First-principles data

GGA-PBEsol predicts that HgZn3Se3Te (space group P3m1) has a V/N of 25 A^3/atom.
HSE predicts that tetragonal Ba4CaBi2O2 (space group P4/mmm) has a V/N of 33 A^3/atom.
r2SCAN+rVV10 predicts that orthorhombic tin(II) selenide (SnSe) (space group Fmm2) (pressure: 2 GPa) has a V/N of 27 A^3/atom. When SnSe (Fm-3m) at ambient pressure is measured, the volume is 27.27 Å³/atom (diffraction).
HSE gives Heusler TiRu2Ga (space group Fm-3m) a V/N of 14 A^3/atom.
SOGGA gives orthorhombic CuIrSnS4 (space group Imma) a V/N of 18 A^3/atom.
OFR2 predicts that hexagonal Zr6NiGa2 (space group P-62m) has a V/N of 19 A^3/atom.
vdW-DF3-opt1 gives tetragonal Cd2SiS4 (space group I-42m) (uniaxial strain ε = +1% along [100]) a V/N of 24 A^3/atom.
HSE gives tetragonal Hf2CrIn (space group P4/mmm) a V/N of 19 A^3/atom.
r²SCAN gives AlVGe (space group P4/nmm) a V/N of 15 A^3/atom.
MS-B86bl gives orthorhombic Ta3Au (space group Cmmm) a V/N of 17 A^3/atom. In the lab, Ta3Au (Pm-3n) shows a volume of 17.78 Å³/atom (diffraction).
GGA-PBEsol gives rhombohedral BaMg2Sb2O8 (space group R-3) a V/N of 14 A^3/atom.
r²SCAN gives trigonal InSn2Te3 (space group P-3m1) a V/N of 32 A^3/atom.